{"formula": "SnLaTlBr6", "sg": "P-31c", "xc": "HSE06 hybrid DFT", "calculated VBM–CBM gap [eV]": 3.79}
{"formula": "CuBaTeF", "sg": "P4/nmm", "case": "with r2SCAN cell and atomic positions", "xc": "G0W0@PBE", "calculated VBM–CBM gap [eV]": 2.09, "experiment": "band gap = 2.3 eV (298 K, bulk sample)"}
{"formula": "LiPtTeO6", "sg": "P-31c", "xc": "HSE06 hybrid DFT", "calculated VBM–CBM gap [eV]": 0.23}
{"formula": "tetragonal InAgSe2", "case": "lattice parameters and atomic positions from r2SCAN+rVV10", "xc": "G0W0@HSE06", "calculated VBM–CBM gap [eV]": 1.37, "experiment": "band gap = 1.24 eV (chalcopyrite, direct)"}
{"formula": "Ba3V2O3S4", "sg": "P63", "xc": "HSE06 hybrid DFT", "calculated VBM–CBM gap [eV]": 2.10}
{"formula": "VPbO3Cl", "sg": "Pnma", "case": "lattice parameters and atomic positions from r2SCAN+rVV10", "xc": "G0W0@HSE06", "calculated VBM–CBM gap [eV]": 3.78, "experiment": "band gap = 2.25 eV (powder, diffuse reflectance)"}
{"formula": "Ag3KSe2", "sg": "C2/m", "xc": "GW (G0W0@r²SCAN)", "calculated VBM–CBM gap [eV]": 0.93, "experiment": "band gap = 1.0 eV (powder, UV-vis spectroscopy)"}
{"formula": "alpha-GaCuO2", "xc": "GW (G0W0@r²SCAN)", "calculated VBM–CBM gap [eV]": 2.45, "experiment": "band gap = 2.55 eV (powder, optical absorption)"}
{"formula": "Au4Ni", "sg": "C2/m", "xc": "r2SCAN meta-GGA", "calculated VBM–CBM gap [eV]": 0.00}
{"formula": "SrMn2AsN2", "sg": "P-1", "xc": "HSE06 hybrid DFT", "calculated VBM–CBM gap [eV]": 0.67}
{"formula": "La2AgCuO2Se2", "sg": "P-4m2", "xc": "GW (G0W0@r²SCAN)", "calculated VBM–CBM gap [eV]": 2.53}
{"formula": "Ti2SrBaO6", "sg": "Fm-3m", "case": "with r2SCAN cell and atomic positions", "xc": "G0W0@r²SCAN, plus r²SCAN's shift by spin-orbit coupling", "calculated VBM–CBM gap [eV]": 3.29, "experiment": "Ba0.5Sr0.5TiO3 (alloy, Pm-3m): optical gap = 3.05 eV (film, spin-coated at 5500 rpm on Si, annealed at 850 C, Tauc plot from reflectance)"}
{"formula": "PtMnAcO6", "sg": "P312", "xc": "HSE06 hybrid DFT", "calculated VBM–CBM gap [eV]": 0.54}
{"formula": "NbCuK2S4", "sg": "Fddd", "case": "lattice parameters and atomic positions from r2SCAN+rVV10", "xc": "G0W0@HSE06", "calculated VBM–CBM gap [eV]": 3.72}
{"formula": "Sr5TaN4F2", "sg": "Amm2", "xc": "HSE06 hybrid DFT", "calculated VBM–CBM gap [eV]": 1.01}
{"formula": "Ti6Na2O13", "sg": "C2/m", "case": "with r2SCAN cell and atomic positions", "xc": "G0W0@PBE", "calculated VBM–CBM gap [eV]": 4.71, "experiment": "band gap = 3.5 eV (powder)"}
{"formula": "Cs2Au2PaTe4", "sg": "C2/m", "xc": "HSE06 hybrid DFT", "calculated VBM–CBM gap [eV]": 1.49}
{"formula": "Al0.867Co0.133P", "sg": "F-43m", "case": "random mixed crystal", "xc": "HSE06 hybrid DFT", "calculated VBM–CBM gap [eV]": 0.27}
{"formula": "Ag2CaSrP2", "sg": "P-3m1", "xc": "GW (G0W0@r²SCAN)", "calculated VBM–CBM gap [eV]": 0.97}
{"formula": "AlGa3Cu4Se8", "sg": "P1", "xc": "GW (G0W0@r²SCAN)", "calculated VBM–CBM gap [eV]": 1.59}
{"formula": "CsCrPuO6", "sg": "Imma", "xc": "HSE06 hybrid DFT", "calculated VBM–CBM gap [eV]": 1.17}
{"formula": "VBO4", "sg": "I-4", "xc": "GW (G0W0@r²SCAN)", "calculated VBM–CBM gap [eV]": 5.09}
{"formula": "La5InS8", "sg": "I-4", "xc": "GW (G0W0@r²SCAN)", "calculated VBM–CBM gap [eV]": 1.83}
{"formula": "ZnCa2O3", "sg": "Cmc21", "xc": "GW (G0W0@r²SCAN)", "calculated VBM–CBM gap [eV]": 4.84}